Simulation summary

r²SCAN run on monoclinic GdPdPt3 [C2] finished: energy of formation = -0.82 eV/atom
r²SCAN run on CaCo2Sb2 [I4/mmm] finished: energy of formation = -0.30 eV/atom
r²SCAN run on Ba2LaNiO5 [Ima2] finished: volume = 16.1 Å³/atom
r²SCAN run on orthorhombic NiPtO2(OH)2 [Fdd2] finished: net moment = 0.00 μB/atom
r²SCAN run on monoclinic Cs2GaSbF6 [C2/m], no spin finished: volume = 22.0 Å³/atom
r²SCAN+U run on rhombohedral Ni2BrCl3 [R-3m] finished: energy of formation = -0.94 eV/atom
r²SCAN run on Be6O3(BO3)2 [C2/c] finished: volume = 7.6 Å³/atom
r²SCAN+U run on tetragonal ZnMn4O5 [I-4] finished: energy of formation = -1.90 eV/atom
r²SCAN run on zinc-blende MnSe [F-43m] finished: volume = 24.9 Å³/atom; vs measured: volume = 24.64 Å³/atom (diffraction)
r²SCAN+rVV10 run on rhombohedral VReO6 [R3] finished: net moment = 0.00 μB/atom
r²SCAN+rVV10 run on tetragonal PbBiO2I2 [P4/mmm] finished: net moment = 0.00 μB/atom
r²SCAN+rVV10 run on monoclinic Sn2P2S6 [Cc] finished: energy of formation = -0.41 eV/atom